Calculations on Hf1 O4 Zr1 (010) in Pmmn (3.6 Å film) with DFT (PBE) yield an ionization energy of 6.21 eV.

Calculations on In1 S2 Tl1 in I222 with DFT (r2SCAN) yield a mean distance from In to its 4 nearest neighbours of 2.915 Å.

Calculations on Hf3 O8 V1 in Cm with PET-OMat-S+D3(BJ) (machine-learned potential) yield a shear modulus (Hill average) of 51.07 GPa, a Young's modulus (Hill average) of 138.3 GPa, a highest zone-centre vibration of the computed cell of 857.6 cm⁻¹, a Poisson's ratio (Hill average) of 0.354, a longitudinal speed of sound in a polycrystal of 5.639 km/s and a transverse speed of sound in a polycrystal of 2.679 km/s.

With DFT (PBEsol), we obtain for a neutral C vacancy in Si4GeC3 in P-43m (32-atom cell) a mean outward shift of the defect site's first shell of neighbours of 0.081 Å and a largest shift of a host atom of 0.425 Å.

Calculations on a neutral Ga vacancy in cubic GaSb (32-atom cell, Sb-rich) with DFT (PBE) (remark: doubtful) yield a defect formation energy of 1.24 eV.

With PBE0@PBE, we obtain for a neutral Te vacancy (next to 3 Ge and 3 Sb) in a sheet of Ge1 Sb2 Te4 (28-atom cell) (remark: doubtful) an electron affinity of 4.62 eV.

With PBE+D3(BJ), we obtain for substitutional Sc on the W site (next to 6 S) in Mo2 S7 Te1 W2 in P3m1 (1 in 6) a calculated gap between filled and empty levels of 0.000 eV.

With PET-OMat-S (machine-learned potential), we obtain for Hf1 Mo2 Si4 Ti1 in C2/m an energy of formation of -0.36 eV/atom.

With DFT (PBEsol), we obtain for SrCl2 in Pnnm a calculated smallest direct gap of 5.265 eV. In the lab, SrCl2 (Fm-3m) shows a band gap of 7.5 eV.

With DFT (PBE), we obtain for Suzuki phase Na6MnCl8 a largest spin moment on one atom of 4.604 μB.

With DFT (PBEsol), we obtain for Al2 Ga2 Lu3 O12 Sc1 in R3 (remark: doubtful: it includes the strain energy of another functional's geometry) an energy of mixing from Lu2GaAlO6 and Sc2GaAlO6 in the R3 structure of 2.781 meV/atom.

With PET-OMat-S (machine-learned potential), we obtain for As1 Ba1 Ni2 P1 in I4mm a volume of 19.5 Å³/atom.

Calculations on Ag2 As1 K1 O4 (100) in I-42m (11.8 Å film) with DFT (PBEsol) yield a surface energy of 0.29 J/m2.

Calculations on substitutional Nb on the Zr site in rock-salt ZrN in Fm-3m (1 in 16) with DFT (r2SCAN) yield a substitution energy of 1.61 eV.

With r2SCAN+D3(BJ), we obtain for a neutral Zr vacancy in ZrTa5C6 in P-3m1 (48-atom cell) (remark: doubtful) a density of states within about 0.4 eV of the Fermi level of 0.249 states/eV per atom.

With SevenNet-0 (machine-learned potential), we obtain for rutile MoO2 (001) (6.3 Å film) a surface energy of 1.48 J/m2.

With DFT (PBEsol), we obtain for substitutional Zn on the In site (5-fold site) in γ-In2Se3 in P61 (1 in 12) a lattice constant a of 7.117 Å, a lattice constant c of 18.88 Å and a change in volume per atom of -3.621 %.

Calculations on substitutional I on the Se site (next to 2 Ti and 1 Zr) in a sheet of Se2 Te2 Ti1 Zr1 (12.5% I) with DFT (LDA) (remark: doubtful) yield a density of states within about 0.4 eV of the Fermi level of 0.395 states/eV per atom.

With PET-MAD-S 1.6 (machine-learned potential), we obtain for the (101) surface of PtCuAl4 in P4/mmm (13.4 Å film) a surface energy of 1.22 J/m2.

Calculations on substitutional Cd on the Li site in alpha-LiSiNO (1 in 8) with DFT (LDA) yield a calculated widest gap near the Fermi level of 3.092 eV and a calculated gap between filled and empty levels of 0.000 eV.

With PET-OMAD-S (machine-learned potential), we obtain for La1 Sn2 (100) in Cmmm (9.1 Å film) a surface energy of 0.65 J/m2.

Calculations on Cu2 Se1 Te1 (11-20) in P-6m2 (6.1 Å film) with DFT (PBE) yield a work function of 5.18 eV.

With DFT (PBE), we obtain for Au1 Ni2 Sn1 (001) in Cmcm (6.5 Å film) a density of states within about 0.2 eV of the Fermi level of 0.660 states/eV per atom.

Calculations on Cu3 Ni2 (110) in I4/mmm (5.3 Å film) with DFT (PBE) yield a net moment of 0.17 μB/atom.

Calculations on Ba1 Ge2 Sn1 in Cmcm with DFT (LDA) (remark: doubtful) yield a density of states at the Fermi level of 0.348 states/eV per atom.

With DFT (LDA), we obtain for Ca1 Si1 Sr1 (001) in Pnma (9.1 Å film) a surface energy of 0.76 J/m2.

Calculations on gray tin (Sn) with DFT (PBE) yield a bulk modulus of 36 GPa. In experiments on it, the bulk modulus is 43 GPa (diamond cubic (alpha)).

With DFT (r2SCAN), we obtain for a two-dimensional structure of Bi1 Ge1 Sb3 Se8 Sn1 (remark: doubtful) an ionization energy of 5.61 eV.

With DFT (PBEsol), we obtain for the (110) surface of ZnTe in F-43m (8.7 Å film) an electron affinity of 3.36 eV. As measured, ZnTe (F-43m) has an electron affinity of 3.53 eV.

Calculations on Si substituting for P in BP in P63/mmc (1 in 18) with DFT (LDA) (remark: doubtful: it includes the strain energy of another functional's geometry) yield a substitution energy of 1.78 eV.

Calculations on Ir1 Ni1 Si2 (100) in Pmn21 (5.2 Å film) with DFT (LDA) (remark: doubtful: it includes the strain energy of another functional's geometry) yield a surface energy of 2.25 J/m2.

With RPBE, we obtain for substitutional P on the S site in a sheet of S2 W1 (1 in 24) (remark: doubtful: it includes the strain energy of another functional's geometry) a substitution energy of 1.85 eV.